Computed values

Compound; Space group; System; Method; Remark; Formation enthalpy [eV atom⁻¹]; measured
YMn3Al3GaO12; R-3, #148; -; HSE06 hybrid DFT; not the ground state; -2.60; -
Cs2NiCl5; I4mm, #107; -; r2SCAN meta-GGA; -; -1.58; -
Sn3S4Se2; R3, #146; -; r2SCAN+D3(BJ); -; -0.54; -
MgSc7Rh2Ag6; I4mm, #107; -; DFT (PBEsol); -; -0.44; -
FeAsO4; Pmn21; -; r2SCAN meta-GGA; not the ground state; -1.41; FeAsO4 (P21/c): formation enthalpy -899 kJ/mol (298.15 K, calorimetry)
In3AlAs4; P3m1, #156; -; optPBE-vdW; doubtful: it includes the strain energy of another functional's geometry; -0.26; -
TiMnFeAl; F-43m; -; r2SCAN meta-GGA; doubtful: it includes the strain energy of another functional's geometry; -0.26; -
Rb2TeBrCl3I2; Cm, #8; -; PET-MAD-S 1.6 (machine-learned potential); -; -1.31; -
Ti5MoSi4; P4/m, #83; -; SCAN; doubtful: it includes the strain energy of another functional's geometry; -0.77; -
SrAu2Zn2; I4/mmm, #139; -; DFT (PBEsol); -; -0.49; -
In3GaSe3S; Pmc21; sheet, 1 layer; rVV10; -; -0.45; -
NbW3Mo; Fmm2; -; HSE06 hybrid DFT; doubtful: it includes the strain energy of another functional's geometry; -0.04; -
Nb4RuRhAl6; P-3m1, #164; -; DFT (PBEsol); -; -0.53; -
Ca4Pt3; R-3m, #166; -; r2SCAN+SOC; -; -0.85; -
Mo3WSe4S4; Cm; -; r2SCAN+D3(BJ)-ATM; doubtful: it includes the strain energy of another functional's geometry; -0.88; -
Y4Sc3; I4/mmm, #139; -; DFT (PBEsol); -; 0.06; -
Na2TiTeO6; R3, #146; -; DFT-LDA; doubtful: it includes the strain energy of another functional's geometry; -2.27; -
SrMgZn2F8; Cmmm, #65; -; PET-MAD-S 1.6 (machine-learned potential); -; -3.26; -
LaBiO3; R-3, #148; -; MS0; doubtful: it includes the strain energy of another functional's geometry; -2.41; -
HgZn2S3; R3m, #160; -; WC; doubtful: it includes the strain energy of another functional's geometry; -0.56; -
Ir3Sn4; R-3m; -; rev-vdW-DF2; doubtful: it includes the strain energy of another functional's geometry; 0.01; -
Rb2AgBr3Cl; Amm2, #38; -; r2SCAN meta-GGA; -; -1.43; -
Zr4Co; Ibam; -; DFT-LDA; doubtful: it includes the strain energy of another functional's geometry; -0.08; -
Au2Cu8Ge; C2/m, #12; -; MS-B86bl; doubtful: it includes the strain energy of another functional's geometry; 0.01; -
Cs4BeAsP; R3m; -; PET-OMAD-S (machine-learned potential); -; -0.38; -
Pd6TeSe7; Cm, #8; -; rVV10; -; -0.23; -
Ru2PtGa3; Cmmm, #65; -; r2SCAN meta-GGA; -; -0.50; -
HfTiVS4Te2; Cm, #8; -; PET-OMat-S (machine-learned potential); doubtful: it includes the strain energy of another functional's geometry; -1.00; -
Sr3Ni; P6_322, #182; -; r2SCAN+rVV10; -; 0.06; -
CsRbMgFeH6; P3m1, #156; -; HSE06 hybrid DFT; -; -0.25; -
LaInZnTeSe2; Pm; -; MACE-MPA-0 (machine-learned potential); -; -1.02; -
Cd2Hg2SeTe3; P-4m2, #115; -; DFT (PBEsol); -; -0.30; -